Computed values

compound  space group  case  method  computed lowest direct bandgap [eV]  measured
ScB₃N₄  P-43m, no. 215  -  hybrid DFT (HSE06)  4.835  -
KRhO2  R-3m  -  HSE06@PBE  3.503  -
zinc-blende AlP  F-43m  +2% biaxial strain in the (001) plane, other dimensions held  B3LYP  4.358  unstrained AlP (F-43m): smallest direct gap = 3.62 eV
rock-salt CaTe  Fm-3m  -2% biaxial strain in the (111) plane  hybrid DFT (HSE06)  3.333  -
hexagonal lithium peroxide  -  under an applied pressure of 3 GPa  GW (G0W0@PBE)  5.396  LiO (P63/mmc) at ambient pressure: optical gap = 3.0 eV (powder, 295 K, UV/Vis diffuse reflectance)
GaAlBAs₃  P3m1, no. 156  (11-20) biaxial strain, ε = +1%  DFT (r2SCAN)  0.420  -
Sr2NH  R-3m  -  HSE06@PBE  2.945  -
c-boron nitride  -  (110) biaxial strain, ε = +2%  HSE06@PBE  9.997  BN (hexagonal (layered), P63/mmc): smallest direct gap = 6.42 eV (film, 300 K, photocurrent excitation spectroscopy)
rock salt strontium selenide  -  under uniaxial strain of -0.75% in the [001] direction  hybrid DFT (HSE06)  3.659  unstrained SrSe (NaCl type, Fm-3m): smallest direct gap = 4.47 eV (single crystal, 2 K, direct gap at X point)
half-Heusler TaFeSb  F-43m, no. 216  -  DFT (LDA)  1.598  -
wurtzite boron phosphide  -  -  PBE0@PBE  4.265  BP (F-43m): smallest direct gap = 4.25 eV (film, photo- and electroreflectance)
cadmium telluride  -  +3% axial strain along [001] at fixed cross-section  PBE0@PBE  2.016  unstrained CdTe (cubic, F-43m): band gap = 1.45 eV
rhombohedral aluminum carbide  -  under an applied pressure of 12 GPa  hybrid DFT (HSE06)  2.939  -
antifluorite Na2S  Fm-3m  +2% biaxial strain in the (001) plane, other dimensions held  GW (G0W0@PBEsol)  4.044  -
diamond (carbon)  -  (001) biaxial strain, ε = -1%  HSE06@PBE  6.877  unstrained C (diamond, Fd-3m): smallest direct gap = 7.3 eV (298 K)
AlBN₂  P3m1, no. 156  -  GW (G0W0@PBE)  6.665  -
rock salt calcium selenide  Fm-3m, no. 225  -  GW (G0W0@PBEsol)  4.569  smallest direct gap = 4.9 eV (NaCl type, single crystal, 2 K, direct gap at X point)
hexagonal diamond silicon  -  sheared by +2.25% between the [1-100] and [11-20] axes  GFN1-xTB (tight binding)  0.748  unstrained Si (Fd-3m): smallest direct gap = 3.4 eV (300 K)
CsO₃Br  R3m, no. 160  -  hybrid DFT (HSE06)  5.511  -
InAlO₃  R3m, no. 160  (0001) biaxial strain, ε = -1.5%  HSE06@PBE  4.359  -
Na2PtH4  I4/mmm  -  hybrid DFT (HSE06)  3.220  -
ordered AlP₀.₅As₀.₅  P3m1, no. 156  -  hybrid DFT (HSE06)  2.716  -
rock-salt BaSe  Fm-3m  -  GW (G0W0@LDA)  3.123  smallest direct gap = 3.66 eV (NaCl type, single crystal, 2 K, direct gap at X point)
delafossite silver indium oxide  -  (0001) biaxial strain, ε = -1%  DFT-PBEsol  1.016  unstrained AgInO2 (3-layer polytype, R-3m): smallest direct gap = 3.0 eV (powder, diffuse reflectance)
α-rhombohedral boron  -  under an applied pressure of 10 GPa  DFT-PBEsol  1.456  B (amorphous): smallest direct gap = 1.38 eV (film, from spectral dependence of imaginary permittivity, optical constants)
LuBi₂O₄Cl  P4/mmm, no. 123  -  WC  1.469  -
zinc selenide  -  (001) biaxial strain, ε = +0.75%  AM05  1.321  ZnSe (F-43m): band gap = 2.7 eV (p-type)
ordered Sc₀.₅In₀.₅N  P4/mmm, no. 123  -  hybrid DFT (HSE06)  2.127  -
ordered Mg₀.₇₅Zn₀.₂₅O  Pm-3m, no. 221  (001) biaxial strain, ε = -3%  GW (G0W0@PBE)  5.813  -
antifluorite sodium selenide  -  (110) biaxial strain, ε = +2%  GW (G0W0@PBE)  3.460  -
antifluorite rubidium sulfide  -  under an applied pressure of 2 GPa  GW (G0W0@PBEsol)  4.365  -
CsK₂Bi  Fm-3m, no. 225  -  PBE0@PBE  1.496  -